{"formula": "Li4BN2Cl", "sg": "P4/mmm, tetragonal", "xc": "PBEsol", "average electron effective mass [mₑ]": 0.93}
{"formula": "hexagonal La2O2S", "sg": "P-3m1", "case": "+1.2% uniaxial strain along [0001]", "xc": "PBEsol", "average volume per atom [Å³/atom]": 19.3, "expt.": "unstrained La2O2S (P-3m1): volume = 19.70 Å³/atom (diffraction)"}